{"formula": "K3Ag3As2", "sg": "R-3m, #166", "xc": "hybrid DFT (HSE06)", "density [g/cm³]": 4.301, "mean distance to the nearest neighbour [Å]": 2.904, "lattice constant a [Å]": 6.065, "lattice constant c [Å]": 21.48, "mean distance from Ag to its 2 nearest neighbours [Å]": 2.553, "lab value": "a = 5.99, c = 21.35 Å (diffraction)"}
{"formula": "Ru3Pd3Al2Ga4", "sg": "C2/m, #12", "xc": "DFT (r2SCAN)", "density [g/cm³]": 9.557, "mean distance to the nearest neighbour [Å]": 2.583, "lattice constant a [Å]": 12.94, "lattice constant b [Å]": 4.313, "lattice constant c [Å]": 5.948, "β of the conventional cell [°]": 90.05}